Compound, Space group, System, experiment, Functional, Result
Ti₈PbGe₃, #44, at 2.5 gigapascals, -, r2SCAN meta-GGA, lattice constant a 4.542 Å; lattice constant b 10.81 Å; lattice constant c 7.886 Å; density 6.928 g/cm³; mean distance to the nearest neighbour 2.615 Å; shortest distance from Ge to its first shell of neighbours 2.544 Å
NbCo5, Cmmm, -, -, r2SCAN meta-GGA, lattice constant a 3.558 Å; lattice constant b 11.03 Å; lattice constant c 3.577 Å; density 9.172 g/cm³; mean distance to the nearest neighbour 2.458 Å; mean distance from Nb to its 12 nearest neighbours 2.594 Å
Sr2PtI, P21/m, -, -, GGA-PBEsol, lattice constant a 6.229 Å; lattice constant b 4.488 Å; lattice constant c 9.163 Å; density 6.552 g/cm³; mean distance to the nearest neighbour 3.110 Å; β of the conventional cell 100.3 °
LiHg₂TlS₄, #121, -, -, r2SCAN meta-GGA, lattice constant a 5.842 Å; lattice constant c 11.67 Å; density 6.178 g/cm³; mean distance to the nearest neighbour 2.484 Å; mean distance from S to its 4 nearest neighbours 2.529 Å
K₂CoF₂Br₂, #12, -, -, HSE06 hybrid DFT, lattice constant a 12.76 Å; lattice constant c 7.450 Å; density 3.404 g/cm³; mean distance to the nearest neighbour 2.345 Å; β of the conventional cell 121.4 °
Li₄CuNBrCl, #44, -, -, HSE06 hybrid DFT, lattice constant a 3.678 Å; lattice constant b 6.096 Å; lattice constant c 11.74 Å; density 2.786 g/cm³; mean distance to the nearest neighbour 2.095 Å
Ce₃AlN, #221, -, a = 5.011 Å (X-ray powder diffraction), GGA-PBEsol, lattice constant a 4.789 Å; density 6.976 g/cm³; mean distance to the nearest neighbour 2.593 Å
ScIn₂AlN₄, #38, -, -, r2SCAN meta-GGA, lattice constant a 3.399 Å; lattice constant b 6.882 Å; lattice constant c 9.522 Å; density 5.332 g/cm³; mean distance to the nearest neighbour 2.008 Å; shortest distance from Al to its first shell of neighbours 1.908 Å
WMoSn, #139, -, -, r2SCAN meta-GGA, lattice constant a 3.196 Å; lattice constant c 21.94 Å; density 11.81 g/cm³; mean distance to the nearest neighbour 2.736 Å; shortest distance from W to its first shell of neighbours 2.678 Å; longest distance from W to its first shell of neighbours 3.237 Å
TiTa4, R-3m, -, -, r2SCAN meta-GGA, lattice constant a 4.661 Å; lattice constant c 14.21 Å; density 14.38 g/cm³; mean distance to the nearest neighbour 2.810 Å; shortest distance from Ta to its first shell of neighbours 2.800 Å; longest distance from Ta to its first shell of neighbours 2.872 Å
HgZn4STe4, R3m, -0.5% uniaxial strain along [1-100], -, r2SCAN meta-GGA, lattice constant a 4.273 Å; lattice constant c 52.81 Å; density 5.972 g/cm³; mean distance to the nearest neighbour 2.574 Å; shortest distance from Te to its first shell of neighbours 2.630 Å; longest distance from Te to its first shell of neighbours 2.779 Å
ZrTe, P-6m2, -, "a = 3.764, c = 3.86 Å (295 K, powder X-ray diffraction)", r2SCAN meta-GGA, lattice constant a 3.806 Å; lattice constant c 3.868 Å; density 7.488 g/cm³; mean distance to the nearest neighbour 2.927 Å; shortest distance from Te to its first shell of neighbours 2.927 Å; longest distance from Te to its first shell of neighbours 2.927 Å